| Compound | Space group | System | Functional | Remark | Result | experiment |
|---|---|---|---|---|---|---|
| amorphous Dy0.8Hf0.2O1.6 on monolayer WSe2 | - | - | r²SCAN with hybrid band edges | a learned potential made the glass; this method failed its lab check; 4f levels left out | electron barrier 2.931 eV; hole barrier 1.126 eV | - |
| BaSr<sub>3</sub>Ag<sub>2</sub> | #12 | - | DFT (r2SCAN) | - | net magnetic moment 0.0 μB per atom | - |
| MgCoBO<sub>4</sub> | #62 | point defect V<sub>Co</sub> | r²SCAN with HSE06 band edges | - | unpaired electrons (charge +1) 2; unpaired electrons (charge -1) 2 | - |
| LaIr<sub>2</sub>Zn<sub>2</sub>B | #123 | - | DFT (r2SCAN) | - | field gradient Vzz (Ir) -18.6 ×10²¹ V/m²; field gradient's asymmetry (Ir) 0.54 | - |
| Mg<sub>8</sub>Pd<sub>2</sub>Pt | #71 | - | DFT (r2SCAN) | - | field gradient Vzz (Pt) -11.5 ×10²¹ V/m²; field gradient's asymmetry (Pt) 0.44 | - |
| tetragonal Zr<sub>3</sub>GeO<sub>8</sub> (101)/hexagonal BeO (11-20) stack | - | - | r²SCAN+rVV10 with HSE06 band edges | - | valence offset (film less substrate) 0.06 eV; conduction offset (film less substrate) -3.81 eV | - |
| Fe<sub>2</sub>Rh<sub>3</sub> | #139 | - | r²SCAN + SOC | - | orbital moments (spins along c, Fe) 0.061 μB | - |
| Pb<sub>2</sub>PoS | #166 | - | r²SCAN+rVV10 | - | states at Fermi level with spin-orbit coupling 0.02 per eV per atom | - |
| TiVS<sub>4</sub> | #12 | - | DFT (r2SCAN) | - | spin wave stiffness 673 meV Å²; exchange stiffness 2.5 pJ/m | - |
| AsTeSe2 | P1 | - | HSE06 + SOC | - | undoped Seebeck coefficient (600 K) -154 μV/K | - |
| MgMn<sub>3</sub>Se<sub>4</sub> | #31 | - | r²SCAN+rVV10 | - | rms displacement at 298 K (Se, a) 0.125 Å; rms displacement at 298 K (Se, b) 0.125 Å; rms displacement at 298 K (Se, c) 0.126 Å | - |
| Y<sub>2</sub>IrAl<sub>7</sub>Ge<sub>4</sub> | #113 | 193Ir nuclear gamma resonance (NGR) spectrum | DFT (r2SCAN) | - | quadrupole splitting (Ir) 2.33 mm/s; field gradient Vzz (Ir) 15.1 ×10²¹ V/m²; field gradient's asymmetry (Ir) 0.00 | - |
| tetragonal TeO<sub>2</sub> (110)/cubic PbSe (111) stack | - | - | r²SCAN+rVV10 with HSE06 band edges | this method missed its lab check | conduction offset (film less substrate) 1.24 eV | - |
| film of SiO<sub>2</sub> (100) (I-42d) on cubic InP (110) | - | - | r²SCAN+rVV10 | - | work of separation 0.58 J/m²; interface dipole 0.21 eV | - |
| LiI | Fm-3m | - | r²SCANh | without LO-TO splitting | highest zone-center phonon frequency 122 cm⁻¹ | LiI (Fm-3m): highest zone-centre phonon 144 cm⁻¹ (film, far-infrared transmission) |
| TiCoIr<sub>2</sub> | #123 | - | r²SCAN + SOC | - | magnetic anisotropy constant 3.47 MJ/m³; magnetic anisotropy energy 1.2 meV per magnetic atom | - |